DFT results

WGeSi (Cmcm, orthorhombic), under biaxial strain of +1% in the (010) plane by DFT (r2SCAN) => a-axis lattice constant 4.673 angstrom, b-axis lattice constant 7.957 angstrom, lattice parameter c 4.670 angstrom, theoretical density 10.88 g/cm³, average nearest-neighbor distance ⟨d_NN⟩ 2.618 angstrom, shortest bond length from W to its first coordination sphere 2.645 angstrom
γ-InSe (R3m), -3% uniaxial strain along [0001] by PBE+D3(BJ) => a-axis lattice constant 4.062 angstrom, lattice parameter c 24.17 angstrom, theoretical density 5.591 g/cm³, average nearest-neighbor distance ⟨d_NN⟩ 2.661 angstrom, shortest bond length from Se to its first coordination sphere 2.661 angstrom, maximum distance from Se to its first-shell neighbors 2.662 angstrom; vs experiment: unstrained InSe (rhombohedral, R3m): density 5.53 g/cm³; unstrained InSe (γ, R3m): a = 4.001 Å (single crystal)
palladium ditelluride (P-3m1, trigonal) by DFT-PBE => a-axis lattice constant 4.089 angstrom, lattice parameter c 5.204 angstrom, theoretical density 7.970 g/cm³, average nearest-neighbor distance ⟨d_NN⟩ 2.729 angstrom, shortest bond length from Pd to its first coordination sphere 2.729 angstrom, maximum distance from Pd to its first-shell neighbors 2.729 angstrom; vs experiment: a = 4.037, c = 5.132 Å (merenskyite), density 8.29 g/cm³ (CdI2 type, polycrystal)
NiPdPt2Co4O8 (C2/m) by DFT-PBE => a-axis lattice constant 9.848 angstrom, b-axis lattice constant 5.681 angstrom, lattice parameter c 6.757 angstrom, theoretical density 9.234 g/cm³, average nearest-neighbor distance ⟨d_NN⟩ 1.920 angstrom, β angle of the conventional unit cell 119.0 deg
NbTi3O8 (Pmm2, orthorhombic), under biaxial strain of -2.4% in the (010) plane by DFT (r2SCAN) => a-axis lattice constant 3.765 angstrom, b-axis lattice constant 6.243 angstrom, lattice parameter c 8.733 angstrom, theoretical density 2.948 g/cm³, average nearest-neighbor distance ⟨d_NN⟩ 1.865 angstrom, shortest bond length from Ti to its first coordination sphere 1.797 angstrom
Sr2BiTaO6 (Pmm2, orthorhombic), under 6 GPa pressure by DFT-PBEsol => a-axis lattice constant 3.936 angstrom, b-axis lattice constant 7.569 angstrom, lattice parameter c 5.144 angstrom, theoretical density 7.163 g/cm³, average nearest-neighbor distance ⟨d_NN⟩ 2.070 angstrom, shortest bond length from O to its first coordination sphere 1.862 angstrom
Mg2Zn3S4Se (R3m, rhombohedral) by DFT-PBEsol => a-axis lattice constant 3.911 angstrom, lattice parameter c 47.95 angstrom, theoretical density 3.544 g/cm³, average nearest-neighbor distance ⟨d_NN⟩ 2.354 angstrom, shortest bond length from Mg to its first coordination sphere 2.408 angstrom, maximum distance from Mg to its first-shell neighbors 2.577 angstrom
ScInAl2As4 (P3m1, trigonal), under biaxial strain of -1.5% in the (0001) plane by DFT (LDA) => a-axis lattice constant 4.041 angstrom, lattice parameter c 27.57 angstrom, theoretical density 4.373 g/cm³, average nearest-neighbor distance ⟨d_NN⟩ 2.491 angstrom, shortest bond length from As to its first coordination sphere 2.434 angstrom, maximum distance from As to its first-shell neighbors 2.633 angstrom
B2 nickel monoaluminide (Pm-3m, cubic), under 10 GPa pressure by DFT (r2SCAN) => a-axis lattice constant 2.814 angstrom, theoretical density 6.387 g/cm³, average nearest-neighbor distance ⟨d_NN⟩ 2.437 angstrom, shortest bond length from Ni to its first coordination sphere 2.437 angstrom, maximum distance from Ni to its first-shell neighbors 2.437 angstrom, relative volume variation -4.948 %; vs experiment: NiAl (CsCl type, Pm-3m) at ambient pressure: a = 2.88 Å (298 K); NiAl (Pm-3m) at ambient pressure: density 5.86 g/cm³
Sn5Si7 (Cm, monoclinic), under biaxial strain of -1% in the (001) plane by DFT (r2SCAN) => a-axis lattice constant 18.05 angstrom, b-axis lattice constant 4.117 angstrom, lattice parameter c 8.415 angstrom, theoretical density 4.308 g/cm³, average nearest-neighbor distance ⟨d_NN⟩ 2.473 angstrom, shortest bond length from Si to its first coordination sphere 2.352 angstrom
In2Sc3N5 (R-3m) by DFT-PBEsol => a-axis lattice constant 3.222 angstrom, lattice parameter c 39.18 angstrom, theoretical density 6.147 g/cm³, average nearest-neighbor distance ⟨d_NN⟩ 2.262 angstrom
Bi2Sb2Se3Te3 (R3m, rhombohedral), uniaxially strained by -2% along [1-100] by PBE+D3(BJ) => a-axis lattice constant 4.149 angstrom, lattice parameter c 58.77 angstrom, theoretical density 7.197 g/cm³, average nearest-neighbor distance ⟨d_NN⟩ 2.968 angstrom, shortest bond length from Sb to its first coordination sphere 2.967 angstrom, maximum distance from Sb to its first-shell neighbors 3.014 angstrom
FeCoB (Fmmm, orthorhombic) by DFT-PBEsol => a-axis lattice constant 4.127 angstrom, b-axis lattice constant 6.940 angstrom, lattice parameter c 7.135 angstrom, theoretical density 8.164 g/cm³, average nearest-neighbor distance ⟨d_NN⟩ 2.105 angstrom, shortest bond length from Fe to its first coordination sphere 2.143 angstrom
Ga2AlB3N6 (Amm2, orthorhombic), under 6 GPa pressure by PBE+D3(BJ) => a-axis lattice constant 5.895 angstrom, b-axis lattice constant 2.748 angstrom, lattice parameter c 15.14 angstrom, theoretical density 3.831 g/cm³, average nearest-neighbor distance ⟨d_NN⟩ 1.557 angstrom, shortest bond length from Al to its first coordination sphere 1.695 angstrom
Ba2YInSe5 (Cmc21) by DFT (r2SCAN) => a-axis lattice constant 4.289 angstrom, b-axis lattice constant 19.00 angstrom, lattice parameter c 13.43 angstrom, theoretical density 5.301 g/cm³, average nearest-neighbor distance ⟨d_NN⟩ 2.812 angstrom, shortest bond length from Ba to its first coordination sphere 3.274 angstrom; vs experiment: a = 4.252, b = 18.74, c = 13.271 Å (153 K, diffraction, on the paper's own axes)
Ga2SbCl (P-6m2), at 2 GPa by rev-vdW-DF2 => a-axis lattice constant 3.525 angstrom, lattice parameter c 18.81 angstrom, theoretical density 4.867 g/cm³, average nearest-neighbor distance ⟨d_NN⟩ 2.607 angstrom, shortest bond length from Cl to its first coordination sphere 2.633 angstrom, maximum distance from Cl to its first-shell neighbors 2.633 angstrom
hexagonal nickel sulphide, under biaxial strain of +1% in the (0001) plane by DFT-PBEsol => a-axis lattice constant 3.440 angstrom, lattice parameter c 5.029 angstrom, theoretical density 5.848 g/cm³, average nearest-neighbor distance ⟨d_NN⟩ 2.351 angstrom, shortest bond length from S to its first coordination sphere 2.351 angstrom, maximum distance from S to its first-shell neighbors 2.351 angstrom; vs experiment: unstrained NiS (NiAs type, P63/mmc): density 5.5 g/cm³; unstrained NiS (hexagonal, P63/mmc): a = 3.44, c = 5.35 Å
TiSn2Se6 (C2/m, monoclinic), uniaxially strained by -0.5% along [010] by PBE+D3(BJ) => a-axis lattice constant 13.42 angstrom, b-axis lattice constant 3.714 angstrom, lattice parameter c 8.794 angstrom, theoretical density 5.863 g/cm³, average nearest-neighbor distance ⟨d_NN⟩ 2.636 angstrom, shortest bond length from Ti to its first coordination sphere 2.581 angstrom
PbSnSe3, 2D form by rev-vdW-DF2 => a-axis lattice constant 3.991 angstrom, average nearest-neighbor distance ⟨d_NN⟩ 2.792 angstrom, out-of-plane distance between the outermost atoms 7.267 angstrom, shortest bond length from Se to its first coordination sphere 2.772 angstrom, maximum distance from Se to its first-shell neighbors 2.812 angstrom
BaPbPI (Pmm2, orthorhombic) by DFT (r2SCAN) => a-axis lattice constant 4.327 angstrom, b-axis lattice constant 5.212 angstrom, lattice parameter c 8.503 angstrom, theoretical density 4.351 g/cm³, average nearest-neighbor distance ⟨d_NN⟩ 2.978 angstrom
Cs2RbLaCl6 (Fm-3m, cubic) by DFT-PBE => a-axis lattice constant 11.86 angstrom, theoretical density 2.797 g/cm³, average nearest-neighbor distance ⟨d_NN⟩ 3.101 angstrom
ErPrCo17 (R3m, rhombohedral) by DFT-PBE => a-axis lattice constant 8.328 angstrom, lattice parameter c 12.12 angstrom
Ga5P4As (I-4m2, tetragonal) by DFT-PBE => a-axis lattice constant 3.929 angstrom, lattice parameter c 27.73 angstrom, theoretical density 4.245 g/cm³, average nearest-neighbor distance ⟨d_NN⟩ 2.399 angstrom
B2AsSb (P3m1, trigonal) by DFT-PBE => a-axis lattice constant 3.552 angstrom, lattice parameter c 5.880 angstrom, theoretical density 5.641 g/cm³, average nearest-neighbor distance ⟨d_NN⟩ 2.137 angstrom, shortest bond length from As to its first coordination sphere 2.090 angstrom, maximum distance from As to its first-shell neighbors 2.159 angstrom
BaSiN2 (Cmce, orthorhombic), uniaxially strained by -1% along [010] by DFT-PBE => a-axis lattice constant 5.665 angstrom, b-axis lattice constant 11.48 angstrom, lattice parameter c 7.674 angstrom, theoretical density 5.150 g/cm³, average nearest-neighbor distance ⟨d_NN⟩ 2.021 angstrom, shortest bond length from N to its first coordination sphere 1.732 angstrom; vs experiment: BaSiN2 (Cmce): a = 5.605, b = 11.361, c = 7.585 Å (150 K, diffraction, on the paper's own axes)
Mn9Ag2CuO16 (C222, orthorhombic) by PBE+U => a-axis lattice constant 8.449 angstrom, b-axis lattice constant 9.296 angstrom, lattice parameter c 8.426 angstrom
YRh3C (Pm-3m, cubic), uniaxially strained by +3% along [111] by DFT-PBEsol => a-axis lattice constant 4.138 angstrom, theoretical density 9.606 g/cm³, average nearest-neighbor distance ⟨d_NN⟩ 2.233 angstrom, shortest bond length from Rh to its first coordination sphere 2.069 angstrom, maximum distance from Rh to its first-shell neighbors 2.069 angstrom, average transverse strain -0.910 %; vs experiment: unstrained YRh3C (Pm-3m): a = 4.126 Å (powder)
In2PI (R-3m, rhombohedral), under 4.5 GPa pressure by DFT-PBE => a-axis lattice constant 4.076 angstrom, lattice parameter c 21.64 angstrom, theoretical density 6.199 g/cm³, average nearest-neighbor distance ⟨d_NN⟩ 2.856 angstrom
In7GaAsSb7 (R3m) by DFT-PBE => a-axis lattice constant 4.625 angstrom, lattice parameter c 90.46 angstrom, theoretical density 5.353 g/cm³, average nearest-neighbor distance ⟨d_NN⟩ 2.803 angstrom, shortest bond length from Ga to its first coordination sphere 2.706 angstrom, maximum distance from Ga to its first-shell neighbors 2.781 angstrom
CaAl2Ge2 (P-3m1, trigonal), uniaxially strained by +1.6% along [0001] by DFT-PBE => a-axis lattice constant 4.194 angstrom, lattice parameter c 7.274 angstrom, theoretical density 3.587 g/cm³, average nearest-neighbor distance ⟨d_NN⟩ 2.660 angstrom, shortest bond length from Ca to its first coordination sphere 3.076 angstrom, maximum distance from Ca to its first-shell neighbors 3.076 angstrom; vs experiment: unstrained CaAl2Ge2 (P-3m1): a = 4.176, c = 7.177 Å (293 K, diffraction)
Sc2O2Te (I4/mmm), +2% uniaxial strain along [001] by DFT-PBE => a-axis lattice constant 3.718 angstrom, lattice parameter c 12.07 angstrom, theoretical density 4.968 g/cm³, average nearest-neighbor distance ⟨d_NN⟩ 2.349 angstrom, shortest bond length from Sc to its first coordination sphere 2.106 angstrom, maximum distance from Sc to its first-shell neighbors 2.106 angstrom
YSc3InN5 (Cm, monoclinic), under biaxial strain of -1% in the (010) plane by DFT-PBEsol => a-axis lattice constant 10.58 angstrom, b-axis lattice constant 3.272 angstrom, lattice parameter c 7.883 angstrom, theoretical density 5.685 g/cm³, average nearest-neighbor distance ⟨d_NN⟩ 2.215 angstrom, shortest bond length from N to its first coordination sphere 2.165 angstrom